Calculated properties

Compound	Space group	Case	measured	Functional	Remark	Result
ordered MoAs$_{0.25}$P$_{1.75}$	#156	-	-	LDA	doubtful: it includes the strain energy of another functional's geometry	energy of mixing from MoAs2 and MoP2 in the P-6m2 structure 7.959 meV/atom
MoNiGe$_{2}$	#99	-	-	PBEsol	-	density of states within about 0.2 eV of the Fermi level 0.649 states/eV per atom; mean Fermi velocity 3.621 10⁵ m/s; elastic constant C11 218.3 GPa; elastic constant C12 87.74 GPa; elastic constant C13 63.61 GPa; elastic constant C33 145.8 GPa
titanium monoselenide	#194	+0.5% [0001] uniaxial strain	-	PBEsol+D3(BJ)	without LO-TO splitting	top optical phonon 290 cm⁻¹
Cu3PS4	Pmn21	-0.5% biaxial strain in the (010) plane	-	PBEsol	doubtful	mean electronic relative permittivity 10.23; long-wavelength refractive index (mean over directions) 3.198
CuIn$_{5}$S$_{4}$Se$_{4}$	#111	-	-	PBEsol	doubtful: the gap is so narrow that the bands may be inverted	hole mass (harmonic mean over directions) 0.210 m_e
B2 NiAl	Pm-3m	-1% uniaxial strain along [110]	unstrained NiAl (Pm-3m): volume 11.96 Å³/atom (diffraction)	mBEEF	-	volume 11.6 Å³ per atom
Ta$_{2}$CrCo	#225	-	-	HSE06	-	bulk modulus 219 GPa
Zn$_{3}$Al$_{2}$S$_{5}$Se	#146	biaxial ε$_{∥}$ = -1.5%, (0001) plane	-	EV93	-	calculated band gap 3.09 eV
AlNbO4	P21/c	on the lattice of ScNbO4	-	HSE06	-	calculated smallest direct gap 3.087 eV
SrAg2Au	R3m	-	-	rMS-RPBEl	-	energy of formation -0.34 eV per atom
ScIn2AlN4	Amm2	-	-	r2SCANh	-	calculated smallest direct gap 2.317 eV
Ag$_{3}$AuSn$_{2}$	#164	-	-	PET-OMat-S (machine-learned potential)	-	elastic constant C11 81.93 GPa; elastic constant C12 71.18 GPa; elastic constant C13 58.63 GPa; elastic constant C33 71.59 GPa; elastic constant C44 -5.67 GPa